DFT results

In the lab, CaPbF6 (Fm-3m) shows a = 8.476 Å (diffraction). calcium hexafluoroplumbate (CaPbF<sub>6</sub>) [Fm-3m] was studied in r²SCAN, where its lattice parameter along the a axis equals 8.639 Å, its volumetric mass density equals 3.721 g/cm3 and its ⟨d<sub>NN</sub>⟩ equals 2.094 Å.

Experiment gives BAsO4 (I-4) at ambient pressure a density of 3.64 g/cm³. Experiment gives BAsO4 (tetragonal, I-4) at ambient pressure a = 4.459, c = 6.796 Å. Within r²SCAN, cristobalite-type boron arsenate [I-4] (at 9 GPa) is found to have a lattice parameter along the a axis of 4.194 Å, a lattice parameter c of 6.862 Å, a volumetric mass density of 4.120 g/cm3, a ⟨d<sub>NN</sub>⟩ of 1.497 Å, a d<sub>min</sub>(B–first shell) of 1.459 Å and a distance from boron to the furthest atom in its first coordination sphere of 1.459 Å.

Experimentally, CuPd (Pm-3m) has a = 2.989 Å (B2 (CsCl type)). Within PBEsol, B2 CuPd [Pm-3m] is found to have a lattice parameter along the a axis of 2.961 Å, a volumetric mass density of 10.87 g/cm3, a ⟨d<sub>NN</sub>⟩ of 2.565 Å, a d<sub>min</sub>(Cu–first shell) of 2.565 Å and a distance from copper to the furthest atom in its first coordination sphere of 2.565 Å.

As measured, NaPt2 (Fd-3m) has a = 7.48 Å (C15 Cu2Mg type). Within PBEsol, C15 NaPt2 [Fd-3m] is found to have a lattice parameter along the a axis of 7.476 Å, a volumetric mass density of 13.14 g/cm3 and a ⟨d<sub>NN</sub>⟩ of 2.795 Å.

Within PBEsol, Cu<sub>3</sub>Ni [P-6m2] is found to have a lattice parameter along the a axis of 2.490 Å, a lattice parameter c of 8.222 Å, a volumetric mass density of 9.379 g/cm3 and a ⟨d<sub>NN</sub>⟩ of 2.489 Å.

Within PBEsol, Al<sub>2</sub>GaP<sub>2</sub>As [P3m1] is found to have a lattice parameter along the a axis of 3.911 Å, a lattice parameter c of 9.577 Å, a volumetric mass density of 3.410 g/cm3, a ⟨d<sub>NN</sub>⟩ of 2.380 Å, a d<sub>min</sub>(Al–first shell) of 2.367 Å and a distance from aluminum to the furthest atom in its first coordination sphere of 2.420 Å.

Experiment gives ZrZn2 (Fd-3m) a = 7.41 Å (cubic) and a density of 7.16 g/cm³ (cubic). C15 ZrZn2 [Fd-3m] was studied in PBEsol, where its lattice parameter along the a axis equals 7.278 Å, its volumetric mass density equals 7.648 g/cm3 and its ⟨d<sub>NN</sub>⟩ equals 2.721 Å.

NbTiCN [I4<sub>1</sub>md] was studied in PBEsol, where its lattice parameter along the a axis equals 4.334 Å, its lattice parameter c equals 8.704 Å, its volumetric mass density equals 6.777 g/cm3 and its ⟨d<sub>NN</sub>⟩ equals 2.127 Å.

Experimentally, La2O2Se (P-3m1) has a = 4.07, c = 7.124 Å (hexagonal La2O3 type). Within PBEsol, lanthanum oxyselenide (La<sub>2</sub>O<sub>2</sub>Se) [P-3m1] is found to have a lattice parameter along the a axis of 4.046 Å, a lattice parameter c of 7.093 Å, a volumetric mass density of 6.420 g/cm3, a ⟨d<sub>NN</sub>⟩ of 2.531 Å and a mean interatomic distance between selenium and its 6 nearest neighbouring atoms of 3.102 Å.

Measurements on NaH (fcc, Fm-3m) at ambient pressure find a = 4.879 Å. Measurements on NaH (rock-salt, Fm-3m) at ambient pressure find a density of 1.4 g/cm³. Within PBEsol, B1 sodium hydride (at 3 GPa) is found to have a lattice parameter along the a axis of 4.631 Å, a volumetric mass density of 1.605 g/cm3, a ⟨d<sub>NN</sub>⟩ of 2.315 Å, a d<sub>min</sub>(Na–first shell) of 2.315 Å, a distance from sodium to the furthest atom in its first coordination sphere of 2.315 Å and a (V − V<sub>0</sub>)/V<sub>0</sub> of -9.748 %.

Experimentally, MgO (Fm-3m) has a = 4.2 Å (rock salt, powder XRD) and a density of 3.58 g/cm³ (periclase, 298 K). periclase (magnesium oxide) was studied in PBEsol, where its lattice parameter along the a axis equals 4.210 Å, its volumetric mass density equals 3.589 g/cm3, its ⟨d<sub>NN</sub>⟩ equals 2.105 Å and its mean interatomic distance between magnesium and its 6 nearest neighbouring atoms equals 2.105 Å.

TiTaAl2 [Pmmm] was studied in PBEsol, where its lattice parameter along the a axis equals 2.813 Å, its lattice parameter b equals 4.063 Å, its lattice parameter c equals 5.610 Å, its volumetric mass density equals 7.323 g/cm3 and its ⟨d<sub>NN</sub>⟩ equals 2.795 Å.

In experiments on Sn (alpha, Fd-3m) at ambient pressure, a = 6.489 Å. In experiments on Sn (α (grey tin), cubic, Fd-3m) at ambient pressure, the density is 5769 kg/m³. Within r²SCAN, alpha-Sn [Fd-3m] (at 0.5 GPa) is found to have a lattice parameter along the a axis of 6.542 Å, a volumetric mass density of 5.633 g/cm3, a ⟨d<sub>NN</sub>⟩ of 2.833 Å, a d<sub>min</sub>(Sn–first shell) of 2.833 Å, a distance from tin to the furthest atom in its first coordination sphere of 2.833 Å and a (V − V<sub>0</sub>)/V<sub>0</sub> of -1.125 %.

In experiments on Pt2Al3 (P-3m1), a = 4.207, c = 5.173 Å (Ni2Al3 type, powder XRD with LaB6 standard). In experiments on Pt2Al3 (phase not stated), the density is 9.862 g/cm³ (phase stable below 1794 K, X-ray). Pt2Al3 [P-3m1] was studied in PBEsol, where its lattice parameter along the a axis equals 4.207 Å, its lattice parameter c equals 5.178 Å, its volumetric mass density equals 9.856 g/cm3, its ⟨d<sub>NN</sub>⟩ equals 2.512 Å, its d<sub>min</sub>(Al–first shell) equals 2.497 Å and its distance from aluminum to the furthest atom in its first coordination sphere equals 3.041 Å.

Experiment gives Na (bcc, Im-3m) at ambient pressure a = 4.291 Å (293 K). Experiment gives Na (β, bcc, Im-3m) at ambient pressure a density of 0.97 g/cm³ (293 K). body-centered cubic sodium (at 2 GPa) was studied in PBEsol, where its lattice parameter along the a axis equals 3.926 Å, its volumetric mass density equals 1.262 g/cm3, its ⟨d<sub>NN</sub>⟩ equals 3.400 Å, its d<sub>min</sub>(Na–first shell) equals 3.400 Å, its distance from sodium to the furthest atom in its first coordination sphere equals 3.400 Å and its (V − V<sub>0</sub>)/V<sub>0</sub> equals -16.61 %.

SnSiO4 [I41/amd] was studied in PBEsol (remark: doubtful), where its lattice parameter along the a axis equals 6.495 Å and its mean distance between the tin site and the 8 closest atoms equals 2.181 Å.